DFT results

## InAl4As3Sb2 (space group C2, #5)
PET-OMat-S (machine-learned potential) results
volume: 27 Å³ per atom

## HfZr2Zn3 (space group P4/mmm, #123)
r2SCAN+rVV10 results
volume: 18 Å³ per atom

## sulfur (S) (space group C2/c, #15)
PBEsol+D3(BJ) results
volume: 21 Å³ per atom
observed: volume 24.55 Å³/atom (163 K, diffraction)

## corundum-type titanium(III) oxide (space group R-3c, #167)
r2SCAN results
volume: 10 Å³ per atom
observed: volume 10.44 Å³/atom (diffraction)

## ZrFeNi3Pd (space group R3m, #160)
PET-OMat-S (machine-learned potential) results
volume: 14 Å³ per atom

## huanzalaite (magnesium tungstate)
PET-OMat-S (machine-learned potential) results
volume: 11 Å³ per atom
observed: volume 10.98 Å³/atom (diffraction)

## SnGeBi4Se8 (space group Cm, #8)
r2SCAN+D3(BJ) results
volume: 28 Å³ per atom

## CuCdGaS3 (space group Cm, #8)
r2SCAN results
volume: 21 Å³ per atom

## Cd3Hg2Se3S2 (space group Cm)
HSE06 results
volume: 28 Å³ per atom

## LaCeIr2Ga6 (space group Amm2, #38)
PBEsol results
volume: 19 Å³ per atom

## SrSnO3 (space group Cmcm)
SevenNet-l3i5 (machine-learned potential) results
volume: 14 Å³ per atom
observed: SrSnO3 (Pnma): volume 13.07 Å³/atom (diffraction)

## TlInAl2Po4 (space group I422)
vdW-DF-cx results
volume: 32 Å³ per atom

## Rb2ZrBrCl5 (space group I4mm, #107)
MS1 results
volume: 32 Å³ per atom

## Ba5P4 (space group Cmce, #64)
PBEsol results
volume: 31 Å³ per atom
observed: Ba5P4 (Pnma): volume 32.10 Å³/atom (diffraction)

## zinc silicon nitride (ZnSiN2) (space group I-42d, #122)
PBEsol results
remark: doubtful: it relaxed to a cell whose proportions differ from the given one's by over 8%
volume: 10 Å³ per atom

## SmRh2Si2 (space group Fmmm)
PBEsol+U results
remark: doubtful: the run may have ended in a false, metastable or unconverged electronic or spin state
volume: 17 Å³ per atom